First-principles data

Within r2SCAN, orthorhombic strontium pyrotantalate (Sr2Ta2O7) (Cmcm) is found to have an a of 3.958 Å, a unit cell dimension b of 27.32 Å, a unit-cell parameter c of 5.702 Å, a calculated density of 6.995 g/cm3, a mean distance to the closest neighbouring atom of 2.042 Å and a shortest Sr–X distance (X in the first shell) of 2.487 Å. In the lab, Sr2Ta2O7 (Cmcm) shows a = 3.938, b = 27.199, c = 5.693 Å (on the paper's own axes).
Within r2SCAN, monoclinic Zn2SnTe2Se2 (P2) (under 6 GPa) is found to have an a of 5.678 Å, a unit cell dimension b of 5.570 Å, a unit-cell parameter c of 5.686 Å, a calculated density of 6.121 g/cm3 and a mean distance to the closest neighbouring atom of 2.478 Å.
Within r2SCAN, tetragonal Ca3BN3 (P4/mmm) is found to have an a of 3.548 Å, a unit-cell parameter c of 8.107 Å, a calculated density of 2.817 g/cm3 and a mean distance to the closest neighbouring atom of 1.898 Å. Measurements on it find a = 3.549, c = 8.214 Å (diffraction).
Within r2SCAN, tetragonal InGa2AlP4 (P-42m) (-0.5% equibiaxial strain in (001)) is found to have an a of 5.534 Å, a unit-cell parameter c of 5.606 Å, a calculated density of 3.919 g/cm3, a mean distance to the closest neighbouring atom of 2.391 Å, a shortest In–X distance (X in the first shell) of 2.508 Å and a longest In bond length in the first coordination shell of 2.508 Å.